DFT results

Q: What does PBEsol+U give for Mn3HgTe4 in P1?
A: The magnetic moment per atom is 0.00 μ_B/atom.

Q: What does r²SCAN give for TbRu2B2 in I4/mmm?
A: The magnetic moment per atom is 1.23 μ_B/atom.

Task: estimate the r²SCAN result for Ni2Co3 in I4/mmm, tetragonal.
Answer: magnetic moment per atom 1.40 μ_B/atom
Experiment gives Co0.6Ni0.4 (alloy, Fm-3m) a saturation moment per atom of 1.33 μB.

Task: estimate the AK13 result for CrAlH6 in R-3, rhombohedral.
Answer: magnetic moment per atom 0.38 μ_B/atom

Task: estimate the HSE06+D3(BJ) result for HfVI6 in C2/m (+1.5% biaxial strain in the (0001) plane).
Answer: magnetic moment per atom 0.00 μ_B/atom

Task: estimate the r²SCAN result for NiWO4 in P2/c, monoclinic (under biaxial strain of -0.75% in the (010) plane) (remark: not the ground state).
Answer: magnetic moment per atom 0.33 μ_B/atom

Task: estimate the HISS result for HfCo2Ga in Fm-3m, cubic.
Answer: magnetic moment per atom 0.76 μ_B/atom
In experiments on it, the saturation moment per atom is 0.15 μB.

Task: estimate the BEEF-vdW result for SrRuFeGe2 in F222, orthorhombic.
Answer: magnetic moment per atom 0.38 μ_B/atom

Task: estimate the DFT-LDA result for Zr2VW in R-3m, rhombohedral.
Answer: magnetic moment per atom 0.00 μ_B/atom

Task: estimate the HISS result for Mg3Zn3Y4Mn2 in I4/mmm, tetragonal.
Answer: magnetic moment per atom 0.67 μ_B/atom

Task: estimate the GGA-PBEsol result for Ca2RuZnO6 in I4/m, tetragonal (constrained to the Sr2RuZnO6 lattice).
Answer: magnetic moment per atom 0.20 μ_B/atom

Q: What does HISS give for V3S5Se in P3m1?
A: The magnetic moment per atom is 0.33 μ_B/atom.

Q: What does r²SCAN give for ilmenite NiTiO3 in R-3, rhombohedral (ε = +4.5% along [1-100], all other strain components zero) (remark: not the ground state)?
A: The magnetic moment per atom is 0.40 μ_B/atom.
Measurements on unstrained NiTiO3 (R-3) find a saturation moment per atom of 0.446 μB (in a saturating field, 1.5 K, pulsed-field magnetisation).

Q: What does r2SCAN+rVV10 give for Au3CoNi2O6 in C2/m, monoclinic (remark: not the ground state)?
A: The magnetic moment per atom is 0.17 μ_B/atom.

Task: estimate the HSE result for VH4O2Br2 in C2/m, monoclinic (remark: not the ground state).
Answer: magnetic moment per atom 0.33 μ_B/atom

Task: estimate the HSE result for FeRu2Al in R-3m.
Answer: magnetic moment per atom 0.00 μ_B/atom